Calculated properties

- corundum-type V2O3 (R-3c): LDA elastic constant C33 448 GPa, elastic constant C44 152 GPa, elastic constant C66 96.9 GPa [experimental value: C33 332 GPa (trigonal, single crystal, 293 K, ultrasonic), C44 80 GPa (trigonal, single crystal, 293 K, ultrasonic)]
- Ba₂TbNbO₆ (I4/m, No. 87): PBEsol (remark: 4f levels left out) calculated band gap 3.14 eV
- spinel FeV₂O₄: PBE+U spin moment of Fe 3.29 μB, spin moment of V 1.53 μB [experimental value: ordered moment 0.85 μB (spinel, for V)]
- antifluorite Mg₂Si: r2SCAN volume 21.2 Å³ per atom [experimental value: volume 21.34 Å³/atom (diffraction)]
- B1 CaS: r2SCAN+rVV10 volume 22.8 Å³ per atom [experimental value: volume 23.03 Å³/atom (diffraction)]
- BaFeF₄ (Cmc2₁, No. 36): PBEsol lattice constant a 4.267 Å, lattice constant b 14.849 Å, lattice constant c 5.608 Å [experimental value: a = 4.24, b = 14.873, c = 5.834 Å (diffraction, on the paper's own axes)]
- chalcopyrite CuGaS₂: LDA bulk modulus 96 GPa [experimental value: bulk modulus 96 GPa (chalcopyrite)]
- alpha-GeTe: rVV10 lattice constant a 4.277 Å, lattice constant c 11.152 Å [experimental value: a = 4.16, c = 10.677 Å (powder XRD)]
- rock-salt RbBr (Fm-3m): PBE0 electronic permittivity 2.36 [experimental value: electronic permittivity 2.33]
- vacancy-ordered double perovskite Cs₂SnBr₆ (Fm3̄m, No. 225): revPBE energy of formation -1.25 eV per atom
- GdAlO₃ perovskite (Pnma, No. 62): r2SCAN+rVV10 elastic constant C33 403 GPa, elastic constant C44 150 GPa, elastic constant C66 161 GPa
- chalcopyrite ZnSiP2 (I-42d): PBEsol energy of formation -0.32 eV per atom [experimental value: formation enthalpy -123.9 kJ/mol]
- Ce₂O₃ (P3̄m1, No. 164): revPBE+D3 volume 15.1 Å³ per atom [experimental value: Ce2O3 (P321): volume 15.80 Å³/atom (diffraction)]
- L12 LuPt3 (Pm-3m): revPBE+D3 volume 16.2 Å³ per atom [experimental value: volume 16.33 Å³/atom (diffraction)]
- CoPt3 (Pm-3m): HSEsol elastic constant C33 343 GPa, elastic constant C44 128 GPa, elastic constant C66 128 GPa [experimental value: C44 102 GPa (L12 ordered (Cu3Au type), single crystal, 300 K, inelastic neutron scattering)]
- monoclinic Cu₂SnS₃: r2SCAN volume 20.0 Å³ per atom [experimental value: volume 20.11 Å³/atom (diffraction)]